Computed values

Compound	Space group	Case	Functional	Remark	Result	measured
cubic PbTiO3	-	relaxed from Pm-3m	MS2	-	volume 12.2 Å³ per atom	PbTiO3 (P4mm): volume 12.63 Å³/atom (diffraction)
rhombohedral N2 Ru1 Zr1	R-3m	[0001]–[1-100] shear strain: +1.2%	BLYP	-	energy relative to the unstrained cell 0.844 meV/atom; shear stress 1.986 GPa	-
rhombohedral As1 Ga4 In1 Sb4	R3m	+1% (11-20) biaxial strain	optB88-vdW	-	density of states within about 0.2 eV of the Fermi level 0.052 states/eV per atom	-
orthorhombic Ni1 Sn1	Pnma	-	DFT-LDA	-	density of states within about 0.2 eV of the Fermi level 0.270 states/eV per atom	-
ZrNb4AlN6	P3m1	-	PET-OMat-S (machine-learned potential)	-	volume 10.8 Å³ per atom	-
tetragonal Fe3 Mn1 Ni12	P4/mmm	-	SevenNet-0 (machine-learned potential)	-	formation energy -0.04 eV per atom	-
orthorhombic C1 Ge2 Si1	Pmm2	[010] axis strained uniaxially by +1%	GGA-PBE	without LO-TO splitting	highest zone-center phonon 738 cm⁻¹	-
orthorhombic Ni1 Pt1 Si2	Pmn21	-	optB88-vdW	-	density of states within about 0.2 eV of the Fermi level 0.269 states/eV per atom	-
trigonal Al1 As1 Ga1 Sb1	P3m1	+1.6% (0001) biaxial strain	GGA-PBE	-	lowest optical phonon at the zone centre (negative if imaginary) 53.70 cm⁻¹	-
trigonal Ag1 Cl3 K2	P-3m1	-	GGA-PBEsol	-	lattice constant a 4.225 Å; lattice constant c 10.15 Å; density 3.094 g/cm³; mean distance to the nearest neighbour 2.926 Å	-
trigonal B1 In1 N2	P3m1	-	PET-OMAD-S (machine-learned potential)	-	volume 10.5 Å³ per atom	-
cubic Al1 Co1 Cu1	F-43m	-	GGA-PBEsol	doubtful	volume 13.7 Å³ per atom	-
tetragonal Co2 Fe5 Ni2 Pd1	P4/mmm	[001] axis strained uniaxially by +0.75%	EAM (force field)	doubtful: it relaxed to a cell whose proportions differ from the given one's by over 8%	volume 11.8 Å³ per atom	-
cubic Ge2 In6 O9 Pt1	Fm-3m	under biaxial strain of +1.5% in the (001) plane, other dimensions fixed	HSE06@PBE	-	calculated smallest direct gap 2.149 eV	-
Pt1 S1 Se5 Sn2	-	sheet, in-plane strain: +3%, biaxial	DFT-LDA	doubtful	ionization energy 6.13 eV	-
TaNb3	Fm-3m	-	rSCAN	-	density of states within about 0.2 eV of the Fermi level 1.388 states/eV per atom; mean Fermi velocity 5.623 10⁵ m/s	-